Computed values

formula  space group  case  functional  remark  result  lab value
NiPtRhOs  Pmmm  -  DFT (PBEsol)  -  formation enthalpy 0.17 eV per atom  -
InBiF₆  R3̄  -  HSE06@PBE  -  calculated energy band gap 5.62 eV  -
Co₄FeCr₃  I4/mmm  under biaxial strain of -1.5% in the (001) plane  MEAM (force field)  -  atomic volume 11.3 Å3/atom  -
PbBaPCl  R3m  -  GLLB-SC  -  calculated minimum direct energy gap 2.536 eV  -
WVGe₄  C2/m  under biaxial strain of -2.4% in the (100) plane, other dimensions fixed  DFT-LDA  -  average DOS within approximately ±0.2 eV of the Fermi level 0.365 states/eV per atom  -
TaCsCl₃  P6₃/mmc  -  DFT-LDA  doubtful: the k-mesh, or the interpolation on it, may be too coarse  average DOS within approximately ±0.2 eV of the Fermi level 0.062 states/eV per atom  -
Pb3ZnSTe3  R3m  -  DFT (PBEsol)  -  orientationally averaged effective hole mass (harmonic average) 0.609 mₑ; median optical excitation energy 3.406 eV  -
ordered Cs₀.₅K₁.₅S  P4̄m2  same cell size and shape as CsRb₃S₂  HSE06 hybrid DFT  -  calculated minimum direct energy gap 2.853 eV; orientationally averaged effective hole mass (harmonic average) 2.575 mₑ  -
InNi₂  Cmcm  -  DFT (PBEsol)  -  atomic volume 13.3 Å3/atom  InNi2 (P63/mmc): volume = 12.97 Å³/atom (diffraction)
NaClF₆  R3̄  -  MVS  doubtful  electron effective mass 1.98 mₑ  -
Ag6InSn2  C2/m  -  DFT (PBEsol)  -  formation enthalpy 0.02 eV per atom  -
Hf2VMoN2  Amm2  -  PET-OMat-S (machine-learned potential)  -  bulk modulus B 215 GPa  -